MACE-MPA-0 (machine-learned potential) run on TaRh4Al5 (space group P4/mmm) finished: mean atomic volume = 14.1 Å³ per atom
DFT-r2SCAN run on Ti₄Cu₃PtAl₈ (space group I4/mmm) finished: mean atomic volume = 14.7 Å³ per atom
DFT-r2SCAN run on CoAg₂Cu₃ (space group P3̄m1) finished: mean atomic volume = 13.5 Å³ per atom
DFT-PBEsol run on Y₃In₃Se₅S (space group Cm) finished: mean atomic volume = 26.9 Å³ per atom
MACE-MPA-0 (machine-learned potential) run on super-Cmcm indium antimonide (remark: doubtful: it relaxed to a cell whose proportions differ from the given one's by over 8%) finished: mean atomic volume = 29.4 Å³ per atom; vs lab value: InSb (F-43m): volume = 34.12 Å³/atom (diffraction)
DFT-PBEsol run on HfTiV₂Ge₂ (space group Cmcm) finished: mean atomic volume = 15.5 Å³ per atom
MACE-MPA-0 (machine-learned potential) run on ScCo₂Ga₃ (space group Cmcm) finished: mean atomic volume = 14.8 Å³ per atom
DFT-r2SCAN run on TlInF₃ (space group I4/mmm) finished: mean atomic volume = 18.6 Å³ per atom
DFT (LDA) run on CdSe (cadmium selenide) (space group P4₂/mnm) finished: mean atomic volume = 28.4 Å³ per atom; vs lab value: CdSe (P63mc): volume = 28.05 Å³/atom (diffraction)
DFT-r2SCAN run on VPt₂Si₃ (space group P4̄m2) finished: mean atomic volume = 16.0 Å³ per atom
DFT-r2SCAN run on Ru₃Co₂Ni₂ (space group R3̄m) finished: mean atomic volume = 12.3 Å³ per atom
r²SCAN+D3(BJ) run on Y₄HfRh₅ (space group P4/mmm) finished: mean atomic volume = 19.1 Å³ per atom
DFT-PBEsol run on PrGeSi (space group Imma) finished: mean atomic volume = 20.4 Å³ per atom
GFN1-xTB (tight binding) run on MgCu2I4 (space group I-42m) finished: mean atomic volume = 33.0 Å³ per atom
DFT-r2SCAN run on Sc₈C₂TeSeS₂ (space group C2/m) finished: mean atomic volume = 20.9 Å³ per atom
DFT (LDA) run on CaGaBSnO₆ (space group R3) finished: mean atomic volume = 11.7 Å³ per atom
DFT-PBEsol run on Zr2NbAg (space group P4/mmm) finished: mean atomic volume = 19.6 Å³ per atom
DFT-PBEsol run on InGa₂BP₄ (space group Pm) finished: mean atomic volume = 18.8 Å³ per atom
SevenNet-0 (machine-learned potential) run on TiAg₂F₈ (space group P3̄m1) finished: mean atomic volume = 14.7 Å³ per atom
SG4 run on D022 niobium trialuminide finished: mean atomic volume = 15.6 Å³ per atom
DFT-PBEsol run on MnCo2Ga8 (space group Cmmm) finished: mean atomic volume = 15.5 Å³ per atom
SevenNet-l3i5 (machine-learned potential) run on Sr2PdGe2 (space group C2/m) finished: mean atomic volume = 26.6 Å³ per atom
PET-OMat-S (machine-learned potential) run on GdTlSe₂ (space group R3̄m) finished: mean atomic volume = 30.1 Å³ per atom
DFT-r2SCAN run on Sr₄Pt₂Au (space group R3̄m) finished: mean atomic volume = 29.2 Å³ per atom
DFT-HSE06 run on NaLi₇ (space group Im3̄m) finished: mean atomic volume = 22.7 Å³ per atom
r²SCAN+D3(BJ) run on NbGeTe₄ (space group Cmc2₁) finished: mean atomic volume = 27.9 Å³ per atom
DFT-PBEsol run on Ti₂FeIr₂PdGa₂ (space group P4̄m2) finished: mean atomic volume = 13.7 Å³ per atom
SevenNet-l3i5 (machine-learned potential) run on Y4ScSb5 (space group I4/m) finished: mean atomic volume = 29.0 Å³ per atom
PET-OMat-S (machine-learned potential) run on MnRh₆In₅ (space group Cmmm) finished: mean atomic volume = 16.5 Å³ per atom
MACE-MPA-0 (machine-learned potential) run on MgCdZn4O6 (space group C2/m) finished: mean atomic volume = 10.7 Å³ per atom
DFT (LDA) run on Co₆BSi₂ (space group P6̄2m) (remark: doubtful) finished: mean atomic volume = 9.5 Å³ per atom
HSE06+D3 run on beta-copper(I) iodide (space group P3̄m1) finished: mean atomic volume = 28.0 Å³ per atom; vs lab value: CuI (F-43m): volume = 27.74 Å³/atom (diffraction)